First-principles data

r2SCAN meta-GGA run on triclinic MnCr₂S₄ (manganese thiochromite) (space group No. 2) (remark: doubtful) finished: V/N = 17.5 Å³/atom; vs experiment: MnCr2S4 (Fd-3m): volume = 18.45 Å³/atom (diffraction)